* B3Al3As2Sb4 [P3m1]: GGA-PBEsol cell volume per atom 22 Å3/atom
* ZnRhCa2O6 [#12], at 10 GPa: r²SCAN cell volume per atom 11 Å3/atom
* A15 SnV3: GGA-PBEsol cell volume per atom 15 Å3/atom; vs expt.: volume 15.44 Å³/atom (diffraction)
* Al3Sc5 [#140]: PET-OMat-S (machine-learned potential) cell volume per atom 21 Å3/atom
* W2Co3Ni3 [R32], +0.75% biaxial strain in the (0001) plane: MACE-MPA-0 (machine-learned potential) cell volume per atom 12 Å3/atom
* Al4Cu2MoNb [#5]: MACE-MPA-0 (machine-learned potential) cell volume per atom 15 Å3/atom
* SnReSe4 [C2/m]: rVV10 cell volume per atom 24 Å3/atom
* Zn3Pt5 [#55]: HSE06 cell volume per atom 15 Å3/atom
* Ba2KO6I [#148], +1.6% uniaxial strain along [11-20]: r²SCAN cell volume per atom 16 Å3/atom
* Cu6PtCo [#187]: EAM (force field) cell volume per atom 12 Å3/atom
* Be3CdS3Se [#25]: PET-OMAD-S (machine-learned potential) cell volume per atom 17 Å3/atom
* GaV2C MAX phase, -0.5% uniaxial strain along [1-100]: r2SCAN+rVV10 cell volume per atom 12 Å3/atom
* BiZr2As [#166]: AM05 cell volume per atom 23 Å3/atom
* YLuAl2O6 [P-3m1], -1% uniaxial strain along [1-100]: GGA-PBEsol cell volume per atom 11 Å3/atom
* C5H4N2O3S2 [P-1], at 4 GPa: r2SCAN+D3(BJ) (remark: doubtful: the cell isn't fully relaxed) cell volume per atom 9 Å3/atom; vs expt.: C5H4N2O3S2 (P-1) at ambient pressure: volume 11.38 Å³/atom (293 K, diffraction)
* ZrHf4S6Se4 [#156], at 0.5 GPa: rev-vdW-DF2 cell volume per atom 23 Å3/atom
* MgSr2BaSb2O [#107]: HSE06 cell volume per atom 30 Å3/atom
* Hg3SSe2 [#156]: GGA-PBEsol cell volume per atom 28 Å3/atom
* CsCl-type AuTi: r²SCAN cell volume per atom 17 Å3/atom; vs expt.: volume 17.23 Å³/atom (diffraction)
* AuIrS4 [#10]: r²SCAN cell volume per atom 19 Å3/atom
* Zn2Hg4CdBeTe8 [#8], at 4 GPa: r²SCAN cell volume per atom 30 Å3/atom
* K2SCl4Br2 [I4/mmm]: HSE06 cell volume per atom 28 Å3/atom
* PtZn7 [Fm-3m]: r²SCAN cell volume per atom 14 Å3/atom
* Al5Co4Ta [#123]: GGA-PBEsol cell volume per atom 12 Å3/atom
* Gd2B3C2 [#65], -0.75% uniaxial strain along [001]: r²SCAN cell volume per atom 12 Å3/atom
* ZrSn2S4Se2 [Cm], +0.8% uniaxial strain along [010]: PET-OMat-S+D3(BJ) (machine-learned potential) cell volume per atom 24 Å3/atom
* Ti2WZr2C5 [#166], at 16 GPa: GGA-PBEsol cell volume per atom 10 Å3/atom
* RbGeCl3 [#63]: GGA-PBEsol cell volume per atom 27 Å3/atom; vs expt.: RbGeCl3 (P21/m): volume 30.86 Å³/atom (diffraction)
* Ni2CoPtB4 [#6]: LDA cell volume per atom 8 Å3/atom
* Ga2In2PSb3 [#156], at 2 GPa: PET-OMAD-S (machine-learned potential) cell volume per atom 28 Å3/atom
* LaSeO [#64]: MACE-MPA-0 (machine-learned potential) cell volume per atom 21 Å3/atom
* BiLaO2 [#166]: MACE-MPA-0 (machine-learned potential) cell volume per atom 21 Å3/atom